Computed values

HSE03 gives platinum-site aluminum (Al_Pt) in L12 CrPt3 (1 of 24 replaced) a density of electronic states g(E) within roughly 0.4 eV on either side of the Fermi level of 0.631 states/eV per atom, a spin polarisation of the electronic states near the Fermi level of 32.94 % and a largest single-site spin moment (m_max) of 3.447 Bohr magnetons.
SevenNet-0 (machine-learned potential) gives Mg substituting for In (site 5 of 7) in In7P6Sb [Cm] (1 in 21) a substitutional energy of -0.50 eV.
SOGGA predicts that neutral antisite zinc on the ruthenium sublattice (Zn_Ru) in TiRuRhZn [P4mm] (32 atoms/cell) has a density of electronic states g(E) within roughly 0.4 eV on either side of the Fermi level of 0.454 states/eV per atom.
BEEF-vdW predicts that Pt2Al3 [P-3m1] has a density of electronic states g(E) within roughly 0.4 eV on either side of the Fermi level of 0.199 states/eV per atom.
SevenNet-l3i5 (machine-learned potential) gives LiMn3Pt4Sn4 [P-43m] a bulk modulus B_0 of 91 GPa.
r2SCAN predicts that scandium-site lutetium (Lu_Sc) in BaSc2Ni9 [R-3m] (12.5% Lu doping) has a density of electronic states g(E) within roughly 0.4 eV on either side of the Fermi level of 0.878 states/eV per atom, a spin polarisation of the electronic states near the Fermi level of -37.69 % and a largest single-site spin moment (m_max) of 0.352 Bohr magnetons.
optB86b-vdW gives silver-site lead (Pb_Ag) in 2H-AgAlO2 (1 of 8 replaced) a calculated max. energy gap near E_F of 0.556 eV and a calculated gap between the highest occupied and lowest unoccupied levels of 0.000 eV. Experimentally, undoped AgAlO2 (Pna21) has a band gap of 2.95 eV (powder).
N12-SX predicts that HfTe5 [Cm] has a calculated lowest direct band-gap energy E_dir of 0.851 eV. Experimentally, HfTe5 (Cmcm) has a band gap of 0.02 eV (single crystal, Arrhenius fit of resistance).